Computed values

Experimentally, BaMgC2O6 (R-3c) at ambient pressure has a = 5.021, c = 33.581 Å (single crystal, 293 K, single-crystal X-ray diffraction). Experimentally, BaMgC2O6 (norsethite, R32) at ambient pressure has a density of 3.837 g/cm³ (single crystal, natural). Within DFT-PBE, norsethite BaMgC2O6 (space group R-3c) (at a pressure of 4 GPa) is found to have a unit-cell edge length a of 5.020 angstrom, a lattice parameter c of 32.95 angstrom, a density of 3.902 g/cm^3, a mean nearest-neighbour (NN) spacing of 1.514 angstrom, a minimum first-shell coordination distance d_min of O of 1.293 angstrom and a distance from O to its farthest first-shell neighbor of 1.293 angstrom.
In the lab, SrSnO3 (orthorhombic, Pnma) at ambient pressure shows a density of 6.56 g/cm³ (powder, X-ray density). cubic perovskite SrSnO3 (at a pressure of 2.5 GPa) was studied in DFT-r2SCAN, where its unit-cell edge length a equals 4.047 angstrom, its density equals 6.370 g/cm^3, its mean nearest-neighbour (NN) spacing equals 2.191 angstrom and its minimum distance from Sn to any other atom equals 2.024 angstrom.
In experiments on SrZrO3 (cubic perovskite, Pm-3m) at ambient pressure, a = 4.154 Å (high-temperature phase, stable above 1360 K). In experiments on SrZrO3 (cubic, Pm-3m) at ambient pressure, the density is 5.48 g/cm³ (theoretical (X-ray) density). cubic SrZrO3 (at 5 GPa, starting from Pmmm) was studied in DFT-PBEsol, where its unit-cell edge length a equals 4.088 angstrom, its density equals 5.513 g/cm^3, its mean nearest-neighbour (NN) spacing equals 2.213 angstrom and its minimum distance from Zr to any other atom equals 2.044 angstrom.
In3GaO6 (space group R3) (+1.2% equibiaxial strain in (0001)) was studied in DFT-PBE, where its unit-cell edge length a equals 5.514 angstrom, its lattice parameter c equals 14.28 angstrom, its density equals 6.760 g/cm^3, its mean nearest-neighbour (NN) spacing equals 2.086 angstrom, its minimum first-shell coordination distance d_min of O equals 2.006 angstrom and its distance from O to its farthest first-shell neighbor equals 2.323 angstrom.
Within rev-vdW-DF2, SnGe2C (space group P3m1) is found to have a unit-cell edge length a of 3.193 angstrom, a lattice parameter c of 8.672 angstrom, a density of 5.984 g/cm^3 and a mean nearest-neighbour (NN) spacing of 2.185 angstrom.
CuNbO3 (space group R-3c) (+1% biaxial strain in the (0001) plane) was studied in DFT-PBE, where its unit-cell edge length a equals 5.262 angstrom, its lattice parameter c equals 14.23 angstrom, its density equals 5.968 g/cm^3, its mean nearest-neighbour (NN) spacing equals 2.015 angstrom, its minimum first-shell coordination distance d_min of O equals 2.012 angstrom and its distance from O to its farthest first-shell neighbor equals 2.024 angstrom.
Within PBE+U, CsAg3Co4F12 (space group Amm2) is found to have a unit-cell edge length a of 8.173 angstrom, a length of lattice vector b of 8.191 angstrom and a lattice parameter c of 8.229 angstrom.
Within DFT-PBEsol, Mo7Ag (space group C2/m) is found to have a unit-cell edge length a of 5.429 angstrom, a length of lattice vector b of 8.850 angstrom, a lattice parameter c of 5.450 angstrom, a density of 10.46 g/cm^3, a mean nearest-neighbour (NN) spacing of 2.667 angstrom and a lattice parameter β (conventional cell) of 109.1 deg.
Within DFT-r2SCAN, Cd4SSe3 (space group P3m1) is found to have a unit-cell edge length a of 4.298 angstrom, a lattice parameter c of 14.02 angstrom, a density of 5.320 g/cm^3 and a mean nearest-neighbour (NN) spacing of 2.614 angstrom.
WRuO4 (space group Cmmm) (-2% equibiaxial strain in (010)) was studied in DFT-PBEsol, where its unit-cell edge length a equals 6.622 angstrom, its length of lattice vector b equals 6.885 angstrom, its lattice parameter c equals 2.723 angstrom, its density equals 9.333 g/cm^3, its mean nearest-neighbour (NN) spacing equals 1.935 angstrom and its minimum first-shell coordination distance d_min of Ru equals 1.969 angstrom.
Within DFT-r2SCAN, Sn3Ge5 (space group Pm) (at a pressure of 2 GPa) is found to have a unit-cell edge length a of 5.953 angstrom, a length of lattice vector b of 4.208 angstrom, a lattice parameter c of 16.87 angstrom, a density of 5.654 g/cm^3, a mean nearest-neighbour (NN) spacing of 2.521 angstrom and a minimum first-shell coordination distance d_min of Sn of 2.581 angstrom.
Experimentally, ScH2 (Fm-3m) has a = 4.785 Å (cubic) and a density of 2.851 g/cm³ (CaF2 type, 298 K). Within DFT-r2SCAN, fluorite-type ScH2 (space group Fm-3m) is found to have a unit-cell edge length a of 4.771 angstrom, a density of 2.873 g/cm^3, a mean nearest-neighbour (NN) spacing of 2.066 angstrom, a minimum first-shell coordination distance d_min of H of 2.066 angstrom and a distance from H to its farthest first-shell neighbor of 2.066 angstrom.
TaNb2C3 (space group Immm) (-2.4% equibiaxial strain in (100)) was studied in DFT-PBE, where its unit-cell edge length a equals 3.220 angstrom, its length of lattice vector b equals 4.373 angstrom, its lattice parameter c equals 9.282 angstrom, its density equals 10.23 g/cm^3, its mean nearest-neighbour (NN) spacing equals 2.187 angstrom and its minimum first-shell coordination distance d_min of Nb equals 2.187 angstrom.
Measurements on WC (P-6m2) find a = 2.9, c = 2.828 Å (WC type) and a density of 15.5 g/cm³ (ceramic, typical value). hexagonal WC (space group P-6m2) was studied in DFT-PBE, where its unit-cell edge length a equals 2.923 angstrom, its lattice parameter c equals 2.848 angstrom, its density equals 15.44 g/cm^3 and its mean nearest-neighbour (NN) spacing equals 2.208 angstrom.
BaPbZr2O6 (space group Pmm2) was studied in DFT-PBEsol, where its unit-cell edge length a equals 4.166 angstrom, its length of lattice vector b equals 8.325 angstrom, its lattice parameter c equals 4.202 angstrom, its density equals 7.098 g/cm^3, its mean nearest-neighbour (NN) spacing equals 2.180 angstrom and its minimum first-shell coordination distance d_min of Zr equals 2.012 angstrom.
Within DFT-PBE, Fe2Co2Ni (space group C2/m) is found to have a unit-cell edge length a of 8.289 angstrom, a length of lattice vector b of 2.493 angstrom, a lattice parameter c of 6.153 angstrom, a density of 8.496 g/cm^3, a mean nearest-neighbour (NN) spacing of 2.469 angstrom and a lattice parameter β (conventional cell) of 117.6 deg.
Ta2Pt2SSe7 (space group Pm) was studied in PBE+D3(BJ), where its unit-cell edge length a equals 6.039 angstrom, its length of lattice vector b equals 3.549 angstrom, its lattice parameter c equals 11.54 angstrom, its density equals 8.976 g/cm^3, its mean nearest-neighbour (NN) spacing equals 2.502 angstrom and its lattice parameter β (conventional cell) equals 91.24 deg.
In the lab, unstrained Ru (P63/mmc) shows a = 2.71 Å (surface lattice constant of (0001)). In the lab, unstrained Ru (hexagonal close packed, P63/mmc) shows a density of 12.2 g/cm³. hcp Ru (space group P63/mmc) (-0.5% biaxial strain in the (0001) plane) was studied in DFT-PBEsol, where its unit-cell edge length a equals 2.675 angstrom, its lattice parameter c equals 4.261 angstrom, its density equals 12.72 g/cm^3, its mean nearest-neighbour (NN) spacing equals 2.631 angstrom, its minimum first-shell coordination distance d_min of Ru equals 2.631 angstrom and its distance from Ru to its farthest first-shell neighbor equals 2.675 angstrom.
Within DFT (LDA), Zr2HfTiO8 (space group P1) (+1% equibiaxial strain in (100)) is found to have a unit-cell edge length a of 4.965 angstrom, a length of lattice vector b of 5.139 angstrom, a lattice parameter c of 5.234 angstrom, a density of 6.768 g/cm^3, a mean nearest-neighbour (NN) spacing of 2.006 angstrom and a distance from Zr to its farthest first-shell neighbor of 2.234 angstrom.
Li4TaBiNb2O12 (space group R3) (uniaxial strain ε = +3% along [0001]) was studied in DFT-PBEsol, where its unit-cell edge length a equals 5.134 angstrom, its lattice parameter c equals 28.64 angstrom, its density equals 6.063 g/cm^3, its mean nearest-neighbour (NN) spacing equals 1.951 angstrom, its minimum first-shell coordination distance d_min of Li equals 1.958 angstrom and its distance from Li to its farthest first-shell neighbor equals 2.256 angstrom.
Li7Cr5O12 (space group C2/m) was studied in PBE+U, where its unit-cell edge length a equals 5.114 angstrom, its length of lattice vector b equals 8.770 angstrom, its lattice parameter c equals 9.768 angstrom and its lattice parameter β (conventional cell) equals 99.50 deg.
Within DFT-PBE, W2MoGeSi5 (space group Cm) (+1.5% equibiaxial strain in (001)) is found to have a unit-cell edge length a of 12.33 angstrom, a length of lattice vector b of 4.660 angstrom, a lattice parameter c of 4.564 angstrom, a density of 8.726 g/cm^3, a mean nearest-neighbour (NN) spacing of 2.618 angstrom and a minimum first-shell coordination distance d_min of Si of 2.595 angstrom.
NiCo9Al2 (space group P-3m1) (at a pressure of 2.5 GPa) was studied in DFT-PBEsol, where its unit-cell edge length a equals 3.918 angstrom, its lattice parameter c equals 9.626 angstrom, its density equals 8.347 g/cm^3 and its mean nearest-neighbour (NN) spacing equals 2.375 angstrom.
Within DFT-PBE, K3RbSeTe4 (space group Imm2) (-1% biaxial strain in the (001) plane) is found to have a unit-cell edge length a of 10.20 angstrom, a length of lattice vector b of 10.27 angstrom, a lattice parameter c of 14.71 angstrom, a density of 3.418 g/cm^3, a mean nearest-neighbour (NN) spacing of 3.078 angstrom and a minimum first-shell coordination distance d_min of Rb of 3.527 angstrom.